Calculated properties

At the rigid-ion Morse (force field) level, tetragonal TiSnO₄ [I-4m2] (1/1 SL) shows a volume of 12.3 Å³/atom.
At the PBEsol+D3(BJ) level, a two-dimensional structure of ordered In₀.₅Ga₀.₅Te (remark: doubtful) shows an ionization energy of 5.20 eV.
According to vdW-DF-cx, tetragonal BaPbSn₂O₆ [P4/mmm] (remark: doubtful: it includes the strain energy of another functional's geometry) has an energy of formation of -1.90 eV/atom.
According to r2SCAN+D3(BJ), monoclinic ZrSnSe₂S₂ [P2/m] (2/2 SL) has an energy of formation of -1.04 eV/atom.
At the PBE+D3 level, a two-dimensional structure of Bi₂Se₃ (two stacked monolayers, same orientation, selenium above deeper-lying selenium) shows a binding energy of the two layers of 0.329 J/m².
According to r2SCAN+SOC, tetragonal SrNaInHg [P4/nmm] (1/1 SL) (remark: doubtful: it includes the strain energy of another functional's geometry) has an energy of formation of -0.40 eV/atom.
At the PBEsol+D3(BJ) level, tetragonal ordered Al₀.₅Ga₀.₅N [P-4m2] (2/2 SL) shows a hole mass (harmonic mean over directions) of 0.547 m_e.
At the PBE level, orthorhombic Na₂BiSbS₃Se [Imm2] (1/1 SL) shows a mean distance from Sb to its 6 nearest neighbours of 2.836 Å.
According to PBE, monoclinic Na₆ZnAlSn [C2/m] (2/2 SL) has a density of 2.250 g/cm³, a mean distance to the nearest neighbour of 2.970 Å, a lattice constant a of 9.485 Å, a lattice constant b of 5.480 Å, a lattice constant c of 20.07 Å and a β of the conventional cell of 98.92 °.
At the PBE+D3 level, a two-dimensional structure of GaTe shows a calculated band gap of 1.48 eV.
At the r2SCAN+rVV10 level, a two-dimensional structure of C (parallel-stacked bilayer with C in the hollow position) shows a binding energy of the two layers of 0.323 J/m².
According to PBEsol, tetragonal TaAg [P4/nmm] has a density of 13.89 g/cm³, a mean distance to the nearest neighbour of 2.776 Å, a lattice constant a of 3.382 Å, a lattice constant c of 6.037 Å and a mean distance from Ta to its 10 nearest neighbours of 2.867 Å.
At the r2SCAN level, a two-dimensional structure of MoSSe (remark: doubtful: it includes the strain energy of another functional's geometry) shows an energy of formation of -0.86 eV/atom.
At the SevenNet-l3i5 (machine-learned potential) level, orthorhombic TaWMo [Fmm2] shows a volume of 16.7 Å³/atom.
At the HSE06@PBE level, a two-dimensional structure of AsSbSe₂Te (parallel-stacked bilayer, Se on top of As) (remark: doubtful) shows an ionization energy of 5.40 eV.
At the PET-OMat-S (machine-learned potential) level, trigonal PtNi₂Cu [P3m1] shows a shear modulus (Hill average) of 72.41 GPa, a Young's modulus (Hill average) of 193.0 GPa, an elastic constant C11 of 326.8 GPa, an elastic constant C12 of 148.7 GPa, an elastic constant C13 of 119.6 GPa and an elastic constant C33 of 307.1 GPa.
According to PET-MAD-S 1.6 (machine-learned potential), B1 LiCl has a volume of 16.8 Å³/atom. In experiments on it, the volume is 17.00 Å³/atom (diffraction).
According to MACE-MPA-0 (machine-learned potential), Mg2CdAsP [P-4m2] (2 + 2 superlattice) has a shear modulus (Hill average) of 25.03 GPa, a Young's modulus (Hill average) of 65.54 GPa, an elastic constant C11 of 98.25 GPa, an elastic constant C12 of 32.60 GPa, an elastic constant C13 of 36.98 GPa and an elastic constant C33 of 106.5 GPa.
At the PBE level, TaNbAsP [Pmm2] (1 + 1 superlattice) shows a density of states within about 0.4 eV of the Fermi level of 0.245 states/eV per atom.
At the Stillinger-Weber (force field) level, rhombohedral ordered Cd₀.₅Hg₀.₅S₀.₅Te₀.₅ [R3m] shows an elastic constant C44 of 21.16 GPa, a highest zone-centre vibration of the computed cell of 346.9 cm⁻¹, a Poisson's ratio (Hill average) of 0.308, a longitudinal speed of sound in a polycrystal of 3.350 km/s, a transverse speed of sound in a polycrystal of 1.764 km/s and an elastic Debye temperature of 191.1 K.
According to PBE, NiAuZn2 [P4/mmm] has an energy of formation of -0.20 eV/atom.
According to r2SCAN, a sheet of BiAsSe2Te (two layers, parallel, Te over Se) (remark: doubtful) has an ionization energy of 5.86 eV.
At the revPBE level, tetragonal SrFeO₂ [P4/mmm] shows a net moment of 0.75 μB/atom.
According to PBEsol, tetragonal ordered Ta₀.₅Nb₀.₅SF₂ [P4/mmm] (1/1 SL) has a density of states within about 0.4 eV of the Fermi level of 0.444 states/eV per atom.